Simulation summary

Crystal  Space group  Case  Theory  Remark  Result  observed
Pd4GeSi  C2/m  -1.2% biaxial strain in the (001) plane  PBE  -  DOS near EF (about ±0.2 eV) 0.356 states/eV per atom  -
molybdenum phosphide (MoP)  P6_3/mmc, #194  -  PBE  -  cell volume per atom 14.5 A^3/atom  MoP (P-6m2): volume 14.35 Å³/atom (diffraction)
Br2 Ca1 Cs1 I1  P4/mmm, #123  -  PBE  -  VRH shear modulus G 9.50 GPa; Hill-averaged Young's modulus 24.18 GPa; elastic stiffness c11 39.64 GPa; elastic stiffness c12 10.00 GPa; elastic stiffness c13 6.88 GPa  -
C1 Cr2  P-3m1, #164  -  PBE  without LO-TO splitting  ω_max(Γ) 689 cm⁻¹  -
dinickel silicide (Ni2Si)  Fm-3m, #225  -  PBE  -  compression modulus 168 GPa  Ni2Si (orthorhombic Pbnm, Pnma): bulk modulus 147 GPa (x-ray diffraction)
SnReS2Se2  P-6m2  -  PBE+D3(BJ)  -  theoretical band gap Eg 0.00 eV  -
Ga3Te2S  P-3m1  P-3m1 order with 33% unlike pairs  LDA  -  DOS near EF (about ±0.4 eV) 0.418 states/eV per atom  -
Ga1 In2 Sb3  Imm2, #44  +2.4% uniaxial strain along [100]  AM05  -  tension-positive uniaxial stress 1.353 GPa  -